Simulation summary

r2SCAN meta-GGA run on monoclinic Zn3HgS2Se2 (Cm), +0.75% strain applied along the [100] axis finished: mean atomic volume = 23 Å³/atom
r2SCAN meta-GGA run on cubic ZrO2, at p = 16 GPa finished: mean atomic volume = 10 Å³/atom; vs expt.: ZrO2 (Fm-3m) at ambient pressure: volume 10.99 Å³/atom (diffraction)
MACE-MPA-0 (machine-learned potential) run on tetragonal Pb2ZrTiO6 (lead zirconium titanium oxide) (I4/m) finished: mean atomic volume = 14 Å³/atom
WC run on klockmannite CuSe (P63/mmc) finished: mean atomic volume = 20 Å³/atom; vs expt.: volume 19.31 Å³/atom (diffraction)
DFT (PBEsol) run on SrCu2Ga (R-3m), +1% uniaxial strain along [0001] finished: mean atomic volume = 20 Å³/atom; vs expt.: unstrained SrCu2Ga (R-3m): volume 20.96 Å³/atom (diffraction)
DFT (PBEsol) run on Al2TaSbO8 (P2) finished: mean atomic volume = 10 Å³/atom
DFT (PBEsol) run on orthorhombic Pt2GaSb (platinum gallium antimonide) (Pmn21) finished: mean atomic volume = 18 Å³/atom
PET-OMat-S (machine-learned potential) run on B20 CoGe finished: mean atomic volume = 12 Å³/atom
DFT (PBEsol) run on tetragonal PbTlClI2 (P4/mmm), at p = 1.5 GPa finished: mean atomic volume = 40 Å³/atom
DFT-LDA run on monoclinic InCuI3Br (Cm) finished: mean atomic volume = 30 Å³/atom
DFT (PBEsol) run on cubic intermetallic CuZr (Pm-3m), +0.5% strain applied along the [110] axis finished: mean atomic volume = 17 Å³/atom
vdW-DF run on rhombohedral SnPbSeTe (R3m) finished: mean atomic volume = 35 Å³/atom
PET-MAD-S 1.6 (machine-learned potential) run on orthorhombic ordered Sn0.5Ge0.5 (F222), (100) biaxial strain, ε = -3.6% finished: mean atomic volume = 22 Å³/atom
CHGNet 0.3.0 (machine-learned potential) run on TiRuPd2Si8 (Cmmm), at 12 GPa finished: mean atomic volume = 14 Å³/atom
DFT-LDA run on AuInAsCl (P3m1) finished: mean atomic volume = 27 Å³/atom
PET-MAD-S 1.6+D3(BJ) (machine-learned potential) run on rhombohedral Al5BN6 (R3) finished: mean atomic volume = 9 Å³/atom
PBE+D3(BJ) run on hexagonal MoPBr (P-6m2) finished: mean atomic volume = 18 Å³/atom
PET-OMAD-S (machine-learned potential) run on rhombohedral PbSc2ZrO6 (lead scandium zirconium oxide) (R32), at p = 4 GPa finished: mean atomic volume = 12 Å³/atom
DFT (PBEsol) run on In3GaAs3Bi (Amm2) finished: mean atomic volume = 29 Å³/atom
MACE-MPA-0 (machine-learned potential) run on ZnIn5 (R32) finished: mean atomic volume = 25 Å³/atom
CHGNet 0.3.0 (machine-learned potential) run on CuCr2Se4 (Fd-3m), +1.6% uniaxial strain along [001] finished: mean atomic volume = 20 Å³/atom; vs expt.: unstrained CuCr2Se4 (Fd-3m): volume 19.72 Å³/atom (293 K, diffraction)
PET-OMat-S (machine-learned potential) run on spinel Cr2HgS4, -3% strain applied along the [110] axis finished: mean atomic volume = 20 Å³/atom
DFT (PBEsol) run on alpha-quartz GeO2, at p = 1.5 GPa finished: mean atomic volume = 13 Å³/atom; vs expt.: GeO2 (P3121) at ambient pressure: volume 13.54 Å³/atom (298 K, diffraction)
DFT (PBEsol) run on orthorhombic TiAu2CO (Amm2) finished: mean atomic volume = 15 Å³/atom
DFT (PBE) run on ceria (CeO2), -1% strain applied along the [110] axis finished: mean atomic volume = 14 Å³/atom; vs expt.: unstrained CeO2 (Fm-3m): volume 13.20 Å³/atom (diffraction)
r2SCAN meta-GGA run on beta-Si3N4, +0.5% strain applied along the [0001] axis finished: mean atomic volume = 10 Å³/atom; vs expt.: unstrained Si3N4 (P63/m): volume 10.39 Å³/atom (150 K, diffraction)
PET-OMAD-S (machine-learned potential) run on orthorhombic SnSi2O6 (C222) finished: mean atomic volume = 16 Å³/atom
rVV10 run on rhombohedral In2GaAl2N5 (indium gallium aluminum nitride) (R3m) finished: mean atomic volume = 13 Å³/atom
DFT (PBEsol) run on Hf3Cr2Al3 (P63/mcm) finished: mean atomic volume = 16 Å³/atom
DFT (PBE) run on monoclinic Ti7NiSi8 (titanium nickel silicide) (Cm) finished: mean atomic volume = 15 Å³/atom
rev-vdW-DF2 run on CdCTe2 (R3m) finished: mean atomic volume = 24 Å³/atom
DFT (PBEsol) run on cubic Ba2YNbO6 (barium yttrium niobium oxide) (Fm-3m) finished: mean atomic volume = 15 Å³/atom; vs expt.: volume 14.99 Å³/atom (diffraction)